Computed values

## ordered Nb0.5Ta0.5W (P2/m), biaxial ε∥ = -2.4%, (001) plane
MS2 results
theoretical band gap: 0.0 eV

## LaYSe3 (P3m1), at the lattice parameters of LaYS3
HSE06@PBE results
theoretical band gap: 2.1 eV

## Ti2PtS2Se4 (P3m1), at the lattice parameters of Sn2PtS2Se4
LDA results
theoretical band gap: 0.0 eV

## gold(I) bromide (AuBr) (Fm-3m)
r2SCAN+D3(BJ) results
theoretical band gap: 0.0 eV

## TaWSe4 (P-3m1), [1-100] axis strained by +1.6%, remaining dimensions unchanged
PBE+D3(BJ) results
theoretical band gap: 0.0 eV

## rock-salt CaS (Fm-3m), +4.5% shear strain between [110] and [001]
PBE results
theoretical band gap: 2.3 eV
experimental value: unstrained CaS (Fm-3m): band gap 4.41 eV

## TiNbAlC (P-6m2), +1% uniaxial deformation along [0001]
r2SCAN results
theoretical band gap: 0.0 eV

## InAlS3 (P6_3/mmc), at the lattice parameters of InAlSe3
LDA results
remark: doubtful: the gap is so narrow that the bands may be crossed or inverted
theoretical band gap: 0.1 eV

## AlSb (F-43m)
PBE results
theoretical band gap: 1.3 eV
experimental value: band gap 1.6 eV (300 K)

## BaCaTi2O6 (Pmm2), +3% uniaxial deformation along [010]
r2SCAN results
theoretical band gap: 2.3 eV

## ordered Al0.25Ga0.75N (Cm), +3% shear deformation between [001] and [010]
PBE0@PBE results
theoretical band gap: 4.5 eV
experimental value: Al0.25Ga0.75N (alloy, P63mc): band gap 3.95 eV (film, 106 nm, 300 K, spectroscopic ellipsometry)

## Sn3In2O6 (I4/mmm), at the lattice parameters of Pb3In2O6
HSE06 results
theoretical band gap: 0.9 eV

## Sn5ZnO6 (Cm)
HSE06 results
theoretical band gap: 1.4 eV

## IrPd3Si4 (P4mm)
PBE results
theoretical band gap: 0.0 eV

## CdMnCl4, 2D sheet
HSE06 results
theoretical band gap: 4.7 eV

## SnGeO2 (P4/nmm), +3% biaxial strain in the (001) plane, other dimensions held
HSE06@PBE results
theoretical band gap: 1.8 eV

## Rb4TiSe4 (P-43m)
r2SCAN results
theoretical band gap: 2.5 eV

## Ge3SiO8 (R-3), +0.8% uniaxial strain along [1-100]
PBE+D3(BJ) results
theoretical band gap: 1.6 eV

## cubic strontium titanate (Pm-3m)
B3LYP results
theoretical band gap: 3.5 eV
experimental value: band gap 3.2 eV (298 K)

## GeSc2Te4, 2D sheet
LDA results
theoretical band gap: 0.7 eV

## HfZr2N3 (P2/m), biaxial ε∥ = -1.5%, (001) plane
PBE results
theoretical band gap: 0.0 eV

## Ga3PAs2 (Cc), biaxial ε∥ = +0.75%, (010) plane
PBE0@PBE results
theoretical band gap: 2.2 eV

## yttrium tantalate (YTaO4) (P2_1), biaxial ε∥ = +1.6%, (001) plane
HSE06@PBE results
theoretical band gap: 4.9 eV
experimental value: unstrained YTaO4 (phase not stated): optical gap 5.1 eV (absorbance spectrum)

## WZr4C5 (R-3m), at the lattice parameters of WTi4C5
r2SCAN results
theoretical band gap: 0.0 eV